First-principles data

formula; symmetry; case; measured; functional; result
NbRu₂Al; P4/mmm, no. 123; -; -; PBEsol; "single-crystal elastic constant C13 156.9 GPa; single-crystal elastic constant C33 424.4 GPa; single-crystal elastic constant C44 107.3 GPa; direction-averaged Drude plasma frequency 3.892 eV; basal-plane Drude plasma energy ħω_p 4.407 eV; c-axis Drude plasma frequency 2.568 eV"
BaAlGa; P6̄m2, no. 187; -; -; PBE; "single-crystal elastic constant C13 15.06 GPa; single-crystal elastic constant C33 60.23 GPa; single-crystal elastic constant C44 22.32 GPa; Poisson's ratio (Voigt–Reuss–Hill average) 0.225; polycrystalline P-wave velocity 4.023 km/s; speed of sound (shear waves, polycrystal) 2.398 km/s"
AlB2-type NbB2; P6/mmm; -; -; r²SCAN; "single-crystal elastic constant C13 194.0 GPa; single-crystal elastic constant C33 439.1 GPa; single-crystal elastic constant C44 229.0 GPa; direction-averaged Drude plasma frequency 8.638 eV; basal-plane Drude plasma energy ħω_p 8.510 eV; c-axis Drude plasma frequency 8.888 eV"
ordered Ta₀.₅Nb₀.₅C; P4/mmm, no. 123; -; -; PBE; "single-crystal elastic constant C13 142.2 GPa; single-crystal elastic constant C33 663.1 GPa; single-crystal elastic constant C44 167.0 GPa; Poisson's ratio (Voigt–Reuss–Hill average) 0.236; polycrystalline P-wave velocity 7.275 km/s; speed of sound (shear waves, polycrystal) 4.277 km/s"
YTaO₄ (yttrium tantalate); I4₁/amd, no. 141; -; -; PBEsol; "single-crystal elastic constant C13 85.19 GPa; single-crystal elastic constant C33 264.4 GPa; single-crystal elastic constant C44 29.33 GPa; Poisson's ratio (Voigt–Reuss–Hill average) 0.359; polycrystalline P-wave velocity 5.508 km/s; speed of sound (shear waves, polycrystal) 2.581 km/s"
GaInP2; P3m1; -; -; PBEsol; "single-crystal elastic constant C13 37.54 GPa; single-crystal elastic constant C33 159.6 GPa; single-crystal elastic constant C44 32.44 GPa; Poisson's ratio (Voigt–Reuss–Hill average) 0.273; Vickers hardness predicted by an empirical model 5.932 GPa; polycrystalline P-wave velocity 5.278 km/s"
TaIrNiAl; P4mm, no. 99; -; -; PBEsol; "single-crystal elastic constant C13 174.8 GPa; single-crystal elastic constant C33 337.0 GPa; single-crystal elastic constant C44 143.1 GPa; direction-averaged Drude plasma frequency 5.338 eV; basal-plane Drude plasma energy ħω_p 5.620 eV; ⟨ρλ⟩ (orientational average) 9.426 10⁻¹⁶ Ω m²"
BeHgS2; R3m; +3.6% uniaxial strain along [0001]; -; PBEsol; "single-crystal elastic constant C13 42.61 GPa; single-crystal elastic constant C33 169.1 GPa; single-crystal elastic constant C44 29.39 GPa; strain energy 10.15 meV atom⁻¹; σ_uniaxial (tensile > 0) 4.874 GPa; Poisson's ratio (Voigt–Reuss–Hill average) 0.297"
ordered Ga₀.₂₅Sc₀.₂₅Al₀.₅N; R3̄m, no. 166; -; -; PBEsol; "single-crystal elastic constant C13 86.05 GPa; single-crystal elastic constant C33 549.0 GPa; single-crystal elastic constant C44 147.4 GPa; Poisson's ratio (Voigt–Reuss–Hill average) 0.213; polycrystalline P-wave velocity 9.616 km/s; speed of sound (shear waves, polycrystal) 5.804 km/s"
AlB2-type TaB2; P6/mmm; -; -; r²SCAN; "single-crystal elastic constant C13 213.4 GPa; single-crystal elastic constant C33 458.5 GPa; single-crystal elastic constant C44 226.6 GPa; direction-averaged Drude plasma frequency 9.265 eV; basal-plane Drude plasma energy ħω_p 9.152 eV; c-axis Drude plasma frequency 9.486 eV"
ZrVB₂; P4/mmm, no. 123; -; -; PBEsol; "single-crystal elastic constant C13 67.18 GPa; single-crystal elastic constant C33 449.7 GPa; single-crystal elastic constant C44 82.31 GPa; direction-averaged Drude plasma frequency 5.834 eV; basal-plane Drude plasma energy ħω_p 5.779 eV; c-axis Drude plasma frequency 5.944 eV"
α-hafnium; -; -; C13 = 66.1 GPa (single crystal, 298 K), C33 = 204.4 GPa (single crystal), C44 = 55.7 GPa (hexagonal, single crystal, 293 K), Poisson's ratio = 0.289 (hcp), longitudinal speed of sound = 3.86 km/s (ultrasonic), transverse speed of sound = 2000 m/s, or 2 km/s (hcp); PBEsol; "single-crystal elastic constant C13 74.27 GPa; single-crystal elastic constant C33 205.7 GPa; single-crystal elastic constant C44 51.33 GPa; Poisson's ratio (Voigt–Reuss–Hill average) 0.292; polycrystalline P-wave velocity 3.707 km/s; speed of sound (shear waves, polycrystal) 2.010 km/s"
ZrTiC; R3m; -; -; PBEsol; "single-crystal elastic constant C13 72.14 GPa; single-crystal elastic constant C33 205.0 GPa; single-crystal elastic constant C44 60.48 GPa; Poisson's ratio (Voigt–Reuss–Hill average) 0.252; polycrystalline P-wave velocity 6.514 km/s; speed of sound (shear waves, polycrystal) 3.752 km/s"
LuAg₂; I4/mmm, no. 139; -; -; PBEsol; "single-crystal elastic constant C13 71.99 GPa; single-crystal elastic constant C33 166.4 GPa; single-crystal elastic constant C44 46.26 GPa; Poisson's ratio (Voigt–Reuss–Hill average) 0.325"
InBPSb; R3m; -; -; vdW-DF-C09; "single-crystal elastic constant C13 34.87 GPa; single-crystal elastic constant C33 176.6 GPa; single-crystal elastic constant C44 35.06 GPa; Poisson's ratio (Voigt–Reuss–Hill average) 0.249; Vickers hardness predicted by an empirical model 6.682 GPa; polycrystalline P-wave velocity 5.037 km/s"
HfWC; P3m1; -; -; r²SCAN; "single-crystal elastic constant C13 137.3 GPa; single-crystal elastic constant C33 493.5 GPa; single-crystal elastic constant C44 124.8 GPa; direction-averaged Drude plasma frequency 1.501 eV; basal-plane Drude plasma energy ħω_p 1.491 eV; c-axis Drude plasma frequency 1.522 eV"
PtPb; P63/mmc; -; -; PBEsol; "single-crystal elastic constant C13 78.01 GPa; single-crystal elastic constant C33 242.6 GPa; single-crystal elastic constant C44 40.19 GPa; Poisson's ratio (Voigt–Reuss–Hill average) 0.358; polycrystalline P-wave velocity 3.229 km/s; speed of sound (shear waves, polycrystal) 1.518 km/s"
LiBePS₄; I4̄, no. 82; -; -; PBEsol; "single-crystal elastic constant C13 31.80 GPa; single-crystal elastic constant C33 50.59 GPa; single-crystal elastic constant C44 30.02 GPa; Poisson's ratio (Voigt–Reuss–Hill average) 0.275; polycrystalline P-wave velocity 5.378 km/s; speed of sound (shear waves, polycrystal) 2.995 km/s"
SrMg₂Sb₂; P3̄m1, no. 164; -; -; PBEsol; "single-crystal elastic constant C13 22.54 GPa; single-crystal elastic constant C33 67.38 GPa; single-crystal elastic constant C44 29.55 GPa; Poisson's ratio (Voigt–Reuss–Hill average) 0.229; polycrystalline P-wave velocity 4.252 km/s; speed of sound (shear waves, polycrystal) 2.521 km/s"
anatase titanium dioxide; -; under an applied pressure of 7.5 GPa; "TiO2 (rutile, P42/mnm) at ambient pressure: longitudinal speed of sound = 9.262 km/s (single crystal, 298 K, Hill average from single-crystal constants, ultrasonic pulse), transverse speed of sound = 5.04 km/s; TiO2 (tetragonal) at ambient pressure: Poisson's ratio = 0.268 (293 K, polycrystal average from single-crystal data)"; PBEsol; "single-crystal elastic constant C13 165.8 GPa; single-crystal elastic constant C33 199.7 GPa; single-crystal elastic constant C44 41.54 GPa; Poisson's ratio (Voigt–Reuss–Hill average) 0.371; polycrystalline P-wave velocity 8.476 km/s; speed of sound (shear waves, polycrystal) 3.842 km/s"
InBN2; P-4m2; -; -; PBEsol; "single-crystal elastic constant C13 155.2 GPa; single-crystal elastic constant C33 429.6 GPa; single-crystal elastic constant C44 119.2 GPa; Poisson's ratio (Voigt–Reuss–Hill average) 0.278; polycrystalline P-wave velocity 7.595 km/s; speed of sound (shear waves, polycrystal) 4.209 km/s"
w-boron nitride; P6₃mc, no. 186; under an applied pressure of 10 GPa; "BN (cubic, F-43m) at ambient pressure: Poisson's ratio = 0.15; BN (wurtzite, P63mc) at ambient pressure: longitudinal speed of sound = 16000 m/s, or 16 km/s (orientational average, inelastic X-ray scattering), transverse speed of sound = 11450 m/s (orientational average, inelastic X-ray scattering)"; PBEsol; "single-crystal elastic constant C13 78.26 GPa; single-crystal elastic constant C33 1127 GPa; single-crystal elastic constant C44 343.8 GPa; Poisson's ratio (Voigt–Reuss–Hill average) 0.136; polycrystalline P-wave velocity 16.37 km/s; speed of sound (shear waves, polycrystal) 10.63 km/s"
Pb₂CdS₃; P3̄m1, no. 164; -; -; LDA; "single-crystal elastic constant C13 59.29 GPa; single-crystal elastic constant C33 102.3 GPa; single-crystal elastic constant C44 38.02 GPa; Poisson's ratio (Voigt–Reuss–Hill average) 0.328; polycrystalline P-wave velocity 3.862 km/s; speed of sound (shear waves, polycrystal) 1.953 km/s"
RuAu; P6̄m2, no. 187; -; -; PBEsol; "single-crystal elastic constant C13 180.0 GPa; single-crystal elastic constant C33 339.6 GPa; single-crystal elastic constant C44 55.00 GPa; direction-averaged Drude plasma frequency 6.482 eV; basal-plane Drude plasma energy ħω_p 6.305 eV; c-axis Drude plasma frequency 6.821 eV"